First-principles data

- cubic AlN (F-43m): B3LYP theoretical min. direct gap 5.970 eV; vs experiment: AlN (F-43m): smallest direct gap 5.93 eV (film, spectroscopic ellipsometry)
- SnSSe, freestanding sheet, uniaxial ΔL/L0 = -1.5% along the in-plane direction orthogonal to a shortest lattice vector: HSE06@PBE theoretical min. direct gap 2.092 eV
- alpha-SnO, +2% equibiaxial strain in (001): vdW-DF theoretical min. direct gap 1.719 eV; vs experiment: unstrained SnO (P4/nmm): smallest direct gap 2.5 eV
- trigonal ordered Sn₀.₈₇₅Si₀.₁₂₅ (P3m1), +0.75% equibiaxial strain in (10-10): PBE0 (remark: doubtful: the step to a band edge, which was taken from another method's bands, may not hold here) theoretical min. direct gap 0.306 eV
- tetragonal ordered Li₃OCl₀.₅Br₀.₅ (P4/mmm): GW (G₀W₀@PBE) theoretical min. direct gap 6.683 eV
- SrPbZrTiO6 (Pmm2), +3% uniaxial strain along [001], other dimensions held: PW91 theoretical min. direct gap 2.682 eV
- SrMgAgN (F-43m): HSE06 (remark: doubtful: the k-points may have missed a band edge, or a crossing of bands) theoretical min. direct gap 0.220 eV
- rhombohedral ZnCl₂ (R-3m): HSE06 theoretical min. direct gap 5.873 eV
- rhombohedral ordered In₀.₅Ga₀.₅As₀.₅Sb₀.₅ (R3m): r²SCAN (remark: doubtful: the gap is so narrow that the bands may be crossed or inverted) theoretical min. direct gap 0.132 eV
- wurtzite MgTe, P = 2 GPa: HSE06@PBE theoretical min. direct gap 3.539 eV; vs experiment: MgTe (β, wurtzite, P63mc) at ambient pressure: band gap 3.49 eV (direct)
- monoclinic ordered Ga₀.₅Al₀.₅BN₂ (Cm): GGA-PBEsol theoretical min. direct gap 3.905 eV
- orthorhombic BaSr₂Ti₃O₉ (Cmmm), -1% equibiaxial strain in (001): BLYP theoretical min. direct gap 2.086 eV
- monoclinic CsLuS₂O₈ (C2/m): HSE06 theoretical min. direct gap 7.351 eV
- Cd3SiO5 (P4/nmm): GGA-PBE theoretical min. direct gap 0.951 eV
- hexagonal PbZnTe₂ (P-6m2), P = 1 GPa: PBE+D3(BJ) (remark: doubtful: the gap is so narrow that the bands may be crossed or inverted) theoretical min. direct gap 0.534 eV
- monoclinic AlNbO4 (C2/m), -1.5% biaxial strain in the (001) plane: HSEsol theoretical min. direct gap 5.308 eV